First-principles data

crystal, symmetry, system, expt., theory, result
cubic Mn3Ge, Pm-3m, "ε_[001] = +1.5%, uniaxial", "Mn3Ge (P63/mmc): ordered moment 2.2 μB (for Mn, give or take 0.1, at 10 K, by polarised neutron diffraction, on a single crystal)", r2SCAN meta-GGA, DOS near E_F (about ±0.2 eV) 0.608 states/eV per atom; avg. Fermi velocity v_F 2.766 10⁵ m/s; spin polarization near E_F -39.22 %; largest local magnetic moment (spin contribution) 3.103 μ_B
trigonal Cd3BeMg2Te6, P3m1, -, -, DFT (PBEsol), m_e* 0.11 m_e
Li3CeSb2, P-3m1, +2.4% shear strain between [11-20] and [1-100], -, DFT (PBEsol), magnetization M 0.16 Bohr magnetons per atom
Ti2WMoCo8, P3m1, -, -, DFT (PBEsol), magnetization M 0.40 Bohr magnetons per atom
trigonal BiGaSe2Te, P3m1, (0001) plane strained biaxially by +1.6%, -, r2SCAN meta-GGA, computed energy band gap 0.00 eV
tetragonal CH4N2Se, P-42_1m, "under biaxial strain of +3% in the (001) plane, other dimensions fixed", -, MACE-MPA-0+D3(BJ) (machine-learned potential), strain energy 1.537 meV per atom; average in-plane stress (tensile positive) 0.483 GPa
orthorhombic Hg3CdSe2Te2, Cmm2, -, -, PET-MAD-S 1.6+D3(BJ) (machine-learned potential), V/N 31.8 Å^3/atom
orthorhombic PdPtSi2, Pmc2_1, -, -, r2SCAN meta-GGA, V/N 15.0 Å^3/atom